First-principles data

We ran SevenNet-l3i5+D3(BJ) (machine-learned potential) on GaCsSe2 in C2/c and found that its atomic volume is 34.2 A^3/atom.
When ordered Cd0.75Hg0.25S0.75Se0.25 in P4/mmm is calculated with r²SCAN, the atomic volume is 21.3 A^3/atom.
When Al12RhCu in R-3 is calculated with GGA-PBEsol, the atomic volume is 15.3 A^3/atom.
When Al3S2 in R-3m is calculated with MS2, the atomic volume is 17.0 A^3/atom.
We ran MACE-MPA-0 (machine-learned potential) on Ta2FeKO6 in Fm-3m (remark: not the ground state) and found that its atomic volume is 13.0 A^3/atom.
When SnAuCu in I4/mmm is calculated with HSE12s, the atomic volume is 18.3 A^3/atom.
We ran SevenNet-l3i5 (machine-learned potential) on IrCo3Na4Te8 in R-3m and found that its atomic volume is 28.3 A^3/atom.
We ran PET-MAD-S 1.6 (machine-learned potential) on FeCrH in Pmma (+0.75% biaxial strain in the (100) plane) and found that its atomic volume is 7.8 A^3/atom.
We ran GGA-PBEsol on ordered Hg0.5Zn0.5Se0.125S0.125Te0.75 in P1 and found that its atomic volume is 29.3 A^3/atom.
When cubic caesium silver bismuth bromide (at 3 GPa) is calculated with LDA, the atomic volume is 30.9 A^3/atom.
When NiAgCu2 in P2/m is calculated with GGA-PBEsol, the atomic volume is 12.5 A^3/atom.
We ran r²SCAN on La2Ba2O5 in P4/mmm and found that its atomic volume is 20.4 A^3/atom.
When CaLaRh4Ge4 in P4/mmm is calculated with HSE, the atomic volume is 18.1 A^3/atom.
When Au2CaSiS4 in I222 is calculated with PET-MAD-S 1.6 (machine-learned potential), the atomic volume is 23.5 A^3/atom.
When AlTa5 in C2/m is calculated with HSE, the atomic volume is 17.8 A^3/atom.
We ran r²SCAN+rVV10 on Al2In4N3Sb3 in P3m1 (at 0.5 GPa) and found that its atomic volume is 20.3 A^3/atom.
We ran GGA-PBEsol on dicobalt boride in I4/mcm (+1.2% biaxial strain in the (001) plane) and found that its atomic volume is 8.4 A^3/atom. Experimentally, unstrained Co2B (I4/mcm) has a volume of 8.85 Å³/atom (diffraction).
When IrTiY2Si2 in P-4m2 is calculated with GGA-PBEsol, the atomic volume is 18.8 A^3/atom.
When Ta2Co9Ni in P4/mmm is calculated with EAM (force field), the atomic volume is 12.0 A^3/atom.
When Ga2InP2Sb in Imm2 (+0.5% biaxial strain in the (010) plane) is calculated with PET-OMAD-S (machine-learned potential), the atomic volume is 24.3 A^3/atom.
When ordered In0.2Al0.8As0.8Sb0.2 in R3m (-1% biaxial strain in the (0001) plane) is calculated with MACE-MPA-0 (machine-learned potential), the atomic volume is 25.3 A^3/atom.
When MgCaGe in P-62m (+1.6% uniaxial strain along [0001]) is calculated with PET-OMat-S (machine-learned potential), the atomic volume is 23.6 A^3/atom.
When ordered Ca0.5Sr0.5VO3 in I-42m (at 4 GPa) is calculated with BEEF-vdW, the atomic volume is 11.1 A^3/atom.
We ran EAM (force field) on MgPdAu6 in I4/mmm (-2.4% biaxial strain in the (001) plane) and found that its atomic volume is 16.9 A^3/atom.
We ran r²SCAN on PbMg7 in P-6m2 and found that its atomic volume is 23.0 A^3/atom.
When T′-La2CuO4 in I4/mmm (+0.8% biaxial strain in the (100) plane) is calculated with MACE-MPA-0 (machine-learned potential), the atomic volume is 14.8 A^3/atom. When unstrained La2CuO4 (Cmce) is measured, the volume is 13.63 Å³/atom (diffraction).
We ran GGA-PBEsol on Au4AgGa in Cmmm and found that its atomic volume is 16.7 A^3/atom.
We ran HSE on InCdLiTe2Se in P1 (P1 order with 56% unlike pairs) and found that its atomic volume is 31.4 A^3/atom.
When Ga2FeHf6 in P-62m (at 8 GPa) is calculated with r²SCAN, the atomic volume is 17.9 A^3/atom.
We ran r²SCAN+rVV10 on C6HI2N3O6 in C2 and found that its atomic volume is 14.8 A^3/atom.
When PtGe4 in P3121 is calculated with SevenNet-0 (machine-learned potential), the atomic volume is 18.6 A^3/atom.
We ran r²SCAN+D3(BJ) on SbAs5S3Se6 in Cm and found that its atomic volume is 23.5 A^3/atom.